Na2LaBiSe4 (P2/m, no. 10) | optB88-vdW | calculated band gap 1.61 eV
MgAgGaSe2S (P1, no. 1) | DD-PBE0 | calculated lowest direct bandgap 1.760 eV
ordered CdS0.25Se0.75 (R3m, no. 160), (0001) plane strained biaxially by +1% | DFT-HSE06 (remark: without LO-TO splitting) | top zone-centre optical mode 272 cm^-1
Ca4Au2SbP (P2/m), on the lattice of Ca4Au2AsP | DFT-r2SCAN | N(E) within ~0.2 eV of EF 0.186 states/eV per atom
ScNb2Mn3 (P4/mmm), at 2 GPa | PBEsol+DMFT (remark: doubtful: the result may owe much to the strain of another method's geometry) | largest local d moment surviving at long times in the paramagnet 0.888 Bohr magnetons | maximum instantaneous local moment of a d shell 2.175 Bohr magnetons | quasiparticle mass renormalization 1.636
MoSi2-type Ti2Pd, -2.25% [100] uniaxial strain, lateral dimensions fixed | DFT (LDA) | lowest zone-center optical phonon frequency (negative if imaginary) 166.7 cm^-1
rhombohedral germanium(II) telluride, uniaxial strain ε = +0.5% along [1-100] | DFT-r2SCAN (remark: without LO-TO splitting) | top zone-centre optical mode 157 cm^-1 [measured: unstrained GeTe (rhombohedral, R3m): highest zone-centre phonon = 140 cm⁻¹ (A1 mode, Raman)]
Ba2Zn (Amm2) | MS-B86bl | formation energy -0.03 eV per atom
Y2RuSi (P4/mmm, no. 123), lattice fixed to that of Y2RuAl | DFT-PBEsol | product of resistivity and electron mean free path in the ab plane 15.85 10⁻¹⁶ Ω m² | product of resistivity and electron mean free path along the c direction 11.18 10⁻¹⁶ Ω m²
NbV4W (F-43m) | DFT-HSE06 | ν_VRH 0.332 | longitudinal sound speed in the polycrystalline material 6.262 km/s | transverse wave speed cT in a polycrystalline solid 3.138 km/s | Debye characteristic temperature from elastic data 431.3 K
ordered In0.6Al0.4As (Imm2, no. 44) | DFT-PBEsol | cell volume per atom 25.8 Å³/atom
Zr2AgAl3 (R-3m, no. 166) | PET-OMat-S (machine-learned potential) (remark: without LO-TO splitting) | top zone-centre optical mode 437 cm^-1
YBaCuFeO5 (P4mm), -1% uniaxial strain along [001] | PET-OMat-S (machine-learned potential) (remark: not the ground state; without LO-TO splitting) | top zone-centre optical mode 602 cm^-1 [measured: unstrained YBaCuFeO5 (alloy, P4/mmm): highest zone-centre phonon = 675 cm⁻¹ (300 K, Raman)]
C3BrN (P21/m), at 2 GPa | r2SCAN+rVV10+SOC | cell volume per atom 16.0 Å³/atom
InAsO4 (indium orthoarsenate) (I4_1/a, no. 88) | DFT-HSE06 (remark: without LO-TO splitting) | top zone-centre optical mode 834 cm^-1
Si2Ge3C (Imm2, no. 44), under biaxial strain of +1% in the (001) plane, other dimensions fixed | DFT-r2SCAN | avg. NN distance rNN 2.154 Å | shortest bond length from Ge to its first coordination sphere 2.011 Å | first-shell Ge bond distance (max.) 2.412 Å
Rb2AgInCl6 double perovskite | DFT-r2SCAN (remark: without LO-TO splitting) | top zone-centre optical mode 296 cm^-1
Hg3Zn5S7Se (P3m1) | r2SCAN+SOC | calculated lowest direct bandgap 0.732 eV
LaVO4 (lanthanum orthovanadate) (I4_1/a, no. 88), initial space group I41/a | vdW-DF2 | formation energy -3.43 eV per atom
ordered Ga0.5Al0.5Sb (Pmc2_1, no. 26) | SCAN0 | calculated lowest direct bandgap 1.813 eV
Sc3LiIn3Si2 (P-62m, no. 189), lattice fixed to that of Sc3CuIn3Si2 | DFT-HSE06 | N(E) within ~0.2 eV of EF 0.345 states/eV per atom
CuO (copper monoxide) (R3m, no. 160) | DFT-HSE06 | N(E) within ~0.2 eV of EF 0.748 states/eV per atom
Hf2N2Se (P6_3/mmc, no. 194) | TASK | CBM effective mass 0.42 m_0
TlZnF3 (Pm-3m, no. 221) | DFT-r2SCAN | direction-averaged lattice contribution to the thermal conductivity at 300 K 2.202 W/(m·K) | Tr(κL)/3 at 300 K with zero isotopic mass variance 2.211 W/(m·K)